Computed values

r2SCAN meta-GGA predicts that Pt₅SnP [P4/mmm] has a highest phonon frequency of 361 cm-1.

r2SCAN meta-GGA gives ilmenite-type CuVO₃ [R3̄] a highest phonon frequency of 733 cm-1, a mean phonon frequency of 353 cm-1, a Debye temperature of the mean phonon frequency of 677 K, a widest phonon gap of 24 cm-1, a zero point energy of 65.6 meV/atom and an isochoric specific heat at 298 K of 0.590 J/(g K).

r2SCAN meta-GGA gives Sm₂ReO₅ [P4/n] a highest phonon frequency of 779 cm-1, a mean phonon frequency of 324 cm-1, a Debye temperature of the mean phonon frequency of 621 K, a widest phonon gap of 44 cm-1, a zero point energy of 60.2 meV/atom and an isochoric specific heat at 298 K of 0.280 J/(g K).

r2SCAN meta-GGA gives NaCa2IO6 [P21/c] a highest phonon frequency of 756 cm-1, a highest longitudinal phonon frequency at gamma of 756 cm-1, a mean phonon frequency of 357 cm-1, a Debye temperature of the mean phonon frequency of 685 K, a widest phonon gap of 90 cm-1 and a zero point energy of 66.4 meV/atom.

r2SCAN meta-GGA gives Sr₃GdRhO₆ [R3̄c] a highest phonon frequency of 577 cm-1, a highest longitudinal phonon frequency at gamma of 574 cm-1, a mean phonon frequency of 283 cm-1, a Debye temperature of the mean phonon frequency of 543 K, a widest phonon gap of 12 cm-1 and a zero point energy of 52.6 meV/atom.

r2SCAN meta-GGA gives Ca₃Ga₃TaSi₂O₁₄ [P321] a highest phonon frequency of 1041 cm-1, a highest longitudinal phonon frequency at gamma of 1039 cm-1, a mean phonon frequency of 407 cm-1, a Debye temperature of the mean phonon frequency of 781 K, a widest phonon gap of 75 cm-1 and a zero point energy of 75.7 meV/atom.

r2SCAN meta-GGA gives Sr₂MnS₃ [Pnma] a highest phonon frequency of 336 cm-1, a mean phonon frequency of 173 cm-1, a Debye temperature of the mean phonon frequency of 332 K, a widest phonon gap of 11 cm-1, a zero point energy of 32.2 meV/atom and an isochoric specific heat at 298 K of 0.429 J/(g K).

r2SCAN meta-GGA gives Mn₂P₂S₇ [C2] a highest phonon frequency of 626 cm-1, a highest longitudinal phonon frequency at gamma of 619 cm-1, a mean phonon frequency of 256 cm-1, a Debye temperature of the mean phonon frequency of 491 K, a widest phonon gap of 52 cm-1 and a zero point energy of 47.6 meV/atom.

r²SCAN+U gives CaTiF₅ [C2/c] a highest phonon frequency of 699 cm-1, a highest longitudinal phonon frequency at gamma of 699 cm-1, a mean phonon frequency of 272 cm-1, a Debye temperature of the mean phonon frequency of 522 K, a widest phonon gap of 0 cm-1 and a zero point energy of 50.6 meV/atom.

r2SCAN meta-GGA gives LiErO₂ [P2₁/c] a highest phonon frequency of 707 cm-1, a highest longitudinal phonon frequency at gamma of 707 cm-1, a mean phonon frequency of 333 cm-1, a Debye temperature of the mean phonon frequency of 639 K, a widest phonon gap of 0 cm-1 and a zero point energy of 62.0 meV/atom.

r2SCAN meta-GGA predicts that Cu₂O(PO₄) [Pnnm] (remark: has imaginary modes; may be too low, without LO-TO splitting) has a highest phonon frequency of 1095 cm-1.

r²SCAN+rVV10 predicts that C₄H₂N₃O₄Rb [P2₁/c] has a highest phonon frequency of 3064 cm-1, a highest longitudinal phonon frequency at gamma of 3064 cm-1, a mean phonon frequency of 812 cm-1, a Debye temperature of the mean phonon frequency of 1558 K, a widest phonon gap of 634 cm-1 and a zero point energy of 151.0 meV/atom.

r²SCAN+U gives SrMn2F6 [C2/m] a highest phonon frequency of 474 cm-1, a highest longitudinal phonon frequency at gamma of 474 cm-1, a mean phonon frequency of 228 cm-1, a Debye temperature of the mean phonon frequency of 437 K, a widest phonon gap of 0 cm-1 and a zero point energy of 42.3 meV/atom.

r²SCAN+rVV10 gives CdBeTe₂ [Pmc2₁] a highest phonon frequency of 478 cm-1, a highest longitudinal phonon frequency at gamma of 478 cm-1, a mean phonon frequency of 182 cm-1, a Debye temperature of the mean phonon frequency of 348 K, a widest phonon gap of 187 cm-1 and a zero point energy of 33.8 meV/atom.

r2SCAN meta-GGA gives CoC₂N₄H₂ [Pnnm] a highest phonon frequency of 3460 cm-1, a highest longitudinal phonon frequency at gamma of 3460 cm-1, a mean phonon frequency of 836 cm-1, a Debye temperature of the mean phonon frequency of 1604 K, a widest phonon gap of 1151 cm-1 and a zero point energy of 155.5 meV/atom.

r²SCAN+U predicts that SrFe2O4 [P21/m] has a highest phonon frequency of 620 cm-1, a highest longitudinal phonon frequency at gamma of 589 cm-1, a mean phonon frequency of 325 cm-1, a Debye temperature of the mean phonon frequency of 623 K, a widest phonon gap of 0 cm-1 and a zero point energy of 60.4 meV/atom.

r²SCAN+rVV10 predicts that YAl₃Cl₁₂ [P3₁12] has a highest phonon frequency of 593 cm-1 and a highest longitudinal phonon frequency at gamma of 590 cm-1.

r2SCAN meta-GGA gives AgMn(SeO₄)₂ [C2/m] (remark: has imaginary modes; may be too low, without LO-TO splitting) a highest phonon frequency of 939 cm-1.

r2SCAN meta-GGA gives NaNb₃O₈ [Ibam] a highest phonon frequency of 878 cm-1, a mean phonon frequency of 375 cm-1, a Debye temperature of the mean phonon frequency of 720 K, a widest phonon gap of 0 cm-1, a zero point energy of 69.8 meV/atom and an isochoric specific heat at 298 K of 0.522 J/(g K).

r2SCAN meta-GGA gives Zr2Zn [I4/mmm] a highest phonon frequency of 208 cm-1, a mean phonon frequency of 136 cm-1, a Debye temperature of the mean phonon frequency of 261 K, a widest phonon gap of 0 cm-1, a zero point energy of 25.3 meV/atom and an isochoric specific heat at 298 K of 0.290 J/(g K).

r2SCAN meta-GGA predicts that BaAl₄S₇ [Pmn2₁] has a highest phonon frequency of 555 cm-1, a highest longitudinal phonon frequency at gamma of 555 cm-1, a mean phonon frequency of 261 cm-1, a Debye temperature of the mean phonon frequency of 501 K, a widest phonon gap of 25 cm-1 and a zero point energy of 48.6 meV/atom.

r²SCAN+U predicts that EuFeTeO₆ [P3̄1c] (remark: may be too low, without LO-TO splitting) has a highest phonon frequency of 705 cm-1.

r²SCAN+U predicts that LaCoSeO6 [P312] has a highest phonon frequency of 743 cm-1, a highest longitudinal phonon frequency at gamma of 743 cm-1, a mean phonon frequency of 410 cm-1, a Debye temperature of the mean phonon frequency of 787 K, a widest phonon gap of 51 cm-1 and a zero point energy of 76.3 meV/atom.

r2SCAN meta-GGA gives Sr₂Zn₂O₂TeSe [P3m1] a highest phonon frequency of 594 cm-1, a highest longitudinal phonon frequency at gamma of 594 cm-1, a mean phonon frequency of 193 cm-1, a Debye temperature of the mean phonon frequency of 369 K, a widest phonon gap of 139 cm-1 and a zero point energy of 35.8 meV/atom.

r2SCAN meta-GGA gives 3C-SiC [F-43m] a highest phonon frequency of 979 cm-1, a highest longitudinal phonon frequency at gamma of 979 cm-1, a mean phonon frequency of 603 cm-1, a Debye temperature of the mean phonon frequency of 1156 K, a widest phonon gap of 101 cm-1 and a zero point energy of 112.1 meV/atom. As measured, it has a zone-centre LO phonon of 972.7 cm⁻¹ (3C, zero-pressure intercept of fit to pressure data, Raman scattering) and a Debye temperature of 1200 K (3C).

r2SCAN meta-GGA gives low-temperature phase MnBi [P6₃/mmc] a highest phonon frequency of 205 cm-1, a mean phonon frequency of 110 cm-1, a Debye temperature of the mean phonon frequency of 211 K, a widest phonon gap of 35 cm-1, a zero point energy of 20.4 meV/atom and an isochoric specific heat at 298 K of 0.184 J/(g K). Experiment gives MnBi (P63/mmc) a Debye temperature of 160 K (calorimetric, linear fit of cP/T against T^2 just above 2.5 K).

r2SCAN meta-GGA predicts that Cr6GaAl [Pm-3] has a highest phonon frequency of 346 cm-1, a mean phonon frequency of 200 cm-1, a Debye temperature of the mean phonon frequency of 383 K, a widest phonon gap of 37 cm-1, a zero point energy of 37.1 meV/atom and an isochoric specific heat at 298 K of 0.449 J/(g K).

r2SCAN meta-GGA predicts that Rb₂NaRhH₆ [P3̄m1] has a highest phonon frequency of 1826 cm-1, a mean phonon frequency of 660 cm-1, a Debye temperature of the mean phonon frequency of 1267 K, a widest phonon gap of 467 cm-1, a zero point energy of 122.8 meV/atom and an isochoric specific heat at 298 K of 0.457 J/(g K).

r2SCAN meta-GGA gives D024 TiPd₃ [P6₃/mmc] a highest phonon frequency of 239 cm-1, a mean phonon frequency of 156 cm-1, a Debye temperature of the mean phonon frequency of 299 K, a widest phonon gap of 0 cm-1, a zero point energy of 29.0 meV/atom and an isochoric specific heat at 298 K of 0.258 J/(g K).

r2SCAN meta-GGA gives Mn₂CrVSe₆ [R3] a highest phonon frequency of 244 cm-1, a mean phonon frequency of 156 cm-1, a Debye temperature of the mean phonon frequency of 300 K, a widest phonon gap of 0 cm-1, a zero point energy of 29.1 meV/atom and an isochoric specific heat at 298 K of 0.345 J/(g K).

r²SCAN+rVV10 predicts that WTe2 [Pmn21] (remark: may be too low, without LO-TO splitting) has a highest phonon frequency of 240 cm-1.

r²SCAN+U predicts that Co₃V₂O₈ [Cmc2₁] has a highest phonon frequency of 918 cm-1, a highest longitudinal phonon frequency at gamma of 911 cm-1, a mean phonon frequency of 379 cm-1, a Debye temperature of the mean phonon frequency of 727 K, a widest phonon gap of 163 cm-1 and a zero point energy of 70.4 meV/atom.